Simulation summary

We ran r2SCAN0 on lithium indium oxide (space group R3m, #160) and found that its computed band gap is 4.82 eV. Measurements on LiInO2 (tetragonal, I41/amd) find a band gap of 4.0 eV (powder, UV-vis diffuse reflectance).
We ran PBEsol on BaCu2HfTe4 (space group I222) and found that its computed band gap is 0.87 eV.
We ran PBEsol+DMFT on HfFeIrIn (space group F-43m, #216) and found that its computed band gap is 0.00 eV.
When BaCaAu2Sb2 (space group P-3m1, #164) is calculated with revTPSS, the computed band gap is 0.00 eV.
We ran rev-vdW-DF2 on SrCu2SiS3Se (space group P1) and found that its computed band gap is 1.46 eV.
We ran PBEsol+D3(BJ) on boron trichloride (space group P63/m, #176) (2 GPa) and found that its computed band gap is 4.04 eV.
When Ag2SnSeTe2 (space group Cmc21, #36) is calculated with GW (G0W0 from r2SCAN), the computed band gap is 0.37 eV.
When NbNiAs (space group P-62m) (on the lattice of MoNiAs) is calculated with HSE06, the computed band gap is 0.00 eV.
When BaCaZnTe3 (space group Cmcm, #63) ([001], [100] shear strain component = +6.75%) is calculated with PBEsol, the computed band gap is 1.07 eV.
We ran HSE06 on PdNiIn3 (space group P3m1) and found that its computed band gap is 0.00 eV.
When AuIrTe2 (space group R-3m, #166) is calculated with WC, the computed band gap is 0.21 eV.
We ran HSE06 on CsKLa2O4 (space group P-6m2, #187) and found that its computed band gap is 4.41 eV.
We ran HSE06 on SiSn (space group Imm2, #44) (uniaxial strain ε = -4.5% along [001]) and found that its computed band gap is 0.20 eV.
When Ti6C (space group P-31m) (on the lattice of Ti6N) is calculated with r²SCAN, the computed band gap is 0.00 eV.
We ran TASK on Ba4SbICl4 (space group Cm) (+0.5% uniaxial strain along [010]) and found that its computed band gap is 2.92 eV.
We ran r2SCANh+SOC on C7Si (space group R3m, #160) and found that its computed band gap is 2.07 eV.
We ran rVV10 on MoSeTe (space group P-3m1, #164) (with the lattice vectors of ZrSeTe) and found that its computed band gap is 0.00 eV.
We ran WC on Mg2Cd4Se5Te (space group P3m1) and found that its computed band gap is 0.21 eV.
We ran HSE06 on Ru4Al3Ge (space group P4/mmm, #123) and found that its computed band gap is 0.00 eV.
We ran HSE06 on platinum diselenide (space group Pnnm, #58) and found that its computed band gap is 0.00 eV. Measurements on PtSe2 (1T, P-3m1) find a band gap of 0.62 eV (film, bilayer, scanning tunneling spectroscopy).
When Bi4O7 (space group P-1, #2) (biaxially strained by +1.5% in the (100) plane) is calculated with HSE06, the computed band gap is 2.24 eV. As measured, unstrained Bi4O7 (P-1) has a band gap of 1.89 eV (optical gap quoted from earlier work).
When AuSbF6 (space group R-3, #148) is calculated with BLYP, the computed band gap is 0.41 eV.
When GaAl2N3 (space group Immm) is calculated with HSEsol, the computed band gap is 4.03 eV. In experiments on GaAl2N3 (alloy, P63mc), the band gap is 4.87 eV (film, optical transmittance and reflectance).
When NbNi5 (space group F-43m, #216) (2 GPa) is calculated with HSE06, the computed band gap is 0.00 eV.
When RbCrF6 (space group R-3) (-1.2% biaxial strain in the (0001) plane) is calculated with r²SCAN, the computed band gap is 0.52 eV.
When Zn2Hg3Te5 (space group I-4m2) is calculated with r2SCAN0, the computed band gap is 1.47 eV.
When ScAu4Zn3 (space group P4/mmm, #123) (with the lattice vectors of TiAu4Zn3) is calculated with HSE06, the computed band gap is 0.00 eV.
When IrNi5 (space group Cmmm, #65) (biaxially strained by -0.75% in the (010) plane) is calculated with HSE06 (remark: doubtful: the cell isn't fully relaxed), the computed band gap is 0.00 eV.
We ran HSE03 on Ga2Al3As5 (space group Cm, #8) (-2.4% uniaxial deformation along [100], cell otherwise fixed) and found that its computed band gap is 1.73 eV.
We ran optB88-vdW on scandium dioxide (space group P-1, #2) (uniaxial strain ε = +2% along [001]) and found that its computed band gap is 0.00 eV.
When RhAsTe (space group Pmn21) is calculated with LAK, the computed band gap is 0.00 eV.
When HfVAl2 (space group I4/mmm) is calculated with OFR2, the computed band gap is 0.00 eV.